Computed values

Calculations on ZrLiPb2 (P4/nmm) with PET-MAD-S 1.6 (machine-learned potential) (remark: without LO-TO splitting) yield a maximum zone-center phonon frequency (no LO-TO splitting) of 380 cm^-1.
Calculations on Y2Si2O5Se2 (#139) (at 4 GPa) with optB88-vdW yield a cell volume per atom of 14.0 Å³ per atom.
With MACE-MPA-0 (machine-learned potential), we obtain for AuGa2 (#225) a cell volume per atom of 19.9 Å³ per atom. In the lab, it shows a volume of 18.57 Å³/atom (diffraction).
Calculations on β-trisilicon tetranitride (at 3 GPa) with r²SCAN yield a cell volume per atom of 10.3 Å³ per atom. In the lab, Si3N4 (P63/m) at ambient pressure shows a volume of 10.40 Å³/atom (295 K, diffraction).
Calculations on nickelous oxide (#166) ([0001] axis strained uniaxially by -2.4%) with PBEsol yield an average Poisson strain of 0.908 %.
Calculations on L12 AuCu3 ([001] axis strained uniaxially by +2%) with AM05 yield a cell volume per atom of 12.8 Å³ per atom. Experimentally, unstrained AuCu3 (Pm-3m) has a volume of 13.08 Å³/atom (diffraction).
With SevenNet-l3i5 (machine-learned potential), we obtain for CsBiZr2O6 (#123) (remark: without LO-TO splitting) a maximum zone-center phonon frequency (no LO-TO splitting) of 729 cm^-1.
Calculations on cadmium iron oxide (#141) with r²SCAN yield a lattice parameter a of 6.123 angstrom, a c of 8.834 angstrom, a density of 5.778 g cm⁻³, a mean distance to the closest neighbouring atom of 2.049 angstrom, a shortest O–neighbor distance in the first coordination shell of 2.031 angstrom and a longest O bond length in the first coordination shell of 2.157 angstrom. Measurements on CdFe2O4 (spinel, Fd-3m) find a density of 5.76 g/cm³ (X-ray density).
With PBE+U, we obtain for K4MnSi2O7 (#2) a cell volume per atom of 17.8 Å³ per atom.
With MACE-MPA-0 (machine-learned potential), we obtain for InAl4 (#139) a ΔEf of 0.09 eV atom⁻¹.
Calculations on TaNbAsP (#25) with PBE yield a calculated band gap of 0.00 eV.
With MACE-MPA-0 (machine-learned potential), we obtain for Cu2ZnSnS4 (I-42m) (+1.5% uniaxial strain along [001]) a strain-induced change in total energy of 0.561 meV per atom and a uniaxial normal stress (compression negative) of 0.600 GPa.
Calculations on CrCS (#31) with MACE-MPA-0 (machine-learned potential) (remark: doubtful: it relaxed to a cell whose proportions differ from the given one's by over 8%) yield a cell volume per atom of 12.0 Å³ per atom.
Calculations on IrCoSi2 (P21) (+3.6% biaxial strain in the (001) plane) with MS2 yield a calculated band gap of 0.00 eV.
Calculations on LaNbSe4 (#88) with PET-MAD-S 1.6 (machine-learned potential) yield a cell volume per atom of 28.5 Å³ per atom.
With r2SCAN+D3(BJ), we obtain for AlB2N2P (#8) ((001) in-plane biaxial strain of -0.5%) a strain-induced change in total energy of 0.483 meV per atom and a mean in-plane normal stress in the tension-positive convention of -1.136 GPa.
With LDA, we obtain for strontium hafnium oxide (#160) (at 10 GPa) a calculated minimum direct band gap of 3.802 eV. Experiment gives SrHfO3 (Pnma) a band gap of 6.1 eV (film, spectroscopic ellipsometry).
With PBE0, we obtain for SrCaTi2O6 (#121) a calculated band gap of 4.40 eV.
Calculations on B2 NiAl (Pm-3m) (at 12 GPa) with MACE-MPA-0 (machine-learned potential) yield a cell volume per atom of 11.3 Å³ per atom. When NiAl (Pm-3m) at ambient pressure is measured, the volume is 11.96 Å³/atom (diffraction).
Calculations on Pb2TiRuO6 (Pmm2) with HSE06 yield a net spin moment of 0.20 μB/atom.
Calculations on TiMo (#65) (sheared by +1.2% between the [100] and [010] axes) with EAM (force field) (remark: doubtful: it relaxed to a cell whose proportions differ from the given one's by over 8%; without LO-TO splitting) yield a maximum zone-center phonon frequency (no LO-TO splitting) of 294 cm^-1.
With LDA, we obtain for Pb4SnSeTe4 (P4mm) a cell volume per atom of 29.0 Å³ per atom.
With PBE, we obtain for β-manganese(II) pyrovanadate ([010] axis strained uniaxially by +1.2%) a longest V bond length in the first coordination shell of 1.806 angstrom and an average Poisson strain of -0.446 %.
With rigid-ion Morse (force field), we obtain for Si2GeO6 (#21) ((001) in-plane biaxial strain of +1%) a strain-induced change in total energy of 1.206 meV per atom and a mean in-plane normal stress in the tension-positive convention of 1.292 GPa.
Calculations on InGaO3 (#12) with SevenNet-0 (machine-learned potential) yield a cell volume per atom of 12.1 Å³ per atom. In the lab, InGaO3 (P63/mmc) shows a volume of 11.42 Å³/atom (diffraction).
With LDA, we obtain for TiVO4 (#14) (+1.5% equibiaxial strain in (001), other strain components zero) a mean distance to the closest neighbouring atom of 1.901 angstrom, a shortest O–neighbor distance in the first coordination shell of 1.893 angstrom and a longest O bond length in the first coordination shell of 1.976 angstrom.
With PBE, we obtain for MgNiB (P6222) a maximum site-projected spin moment of 0.000 Bohr magnetons.
Calculations on Sn2GeSi (#160) ([0001] axis strained uniaxially by -2%) with GFN1-xTB (tight binding) yield a cell volume per atom of 27.6 Å³ per atom.
Calculations on TiPt2Se6 (#164) with PBEsol (remark: doubtful: it includes the strain energy of another functional's geometry) yield a ΔEf of -0.63 eV atom⁻¹.
With vdW-DF-cx, we obtain for B-ditantalum pentoxide (at 6 GPa) a calculated band gap of 3.19 eV. Experiment gives Ta2O5 (phase not stated) at ambient pressure a band gap of 3.9 eV.
With BLYP, we obtain for CrTiHfN3 (Imm2) a DOS within ~0.2 eV of EF of 0.369 states/eV per atom, a spin polarisation of the electronic states near the Fermi level of -21.69 % and a maximum site-projected spin moment of 2.142 Bohr magnetons.
Calculations on cubic perovskite barium metatitanate with PET-OMAD-S+D3(BJ) (machine-learned potential) yield a cell volume per atom of 12.3 Å³ per atom. When it is measured, the volume is 12.86 Å³/atom (diffraction).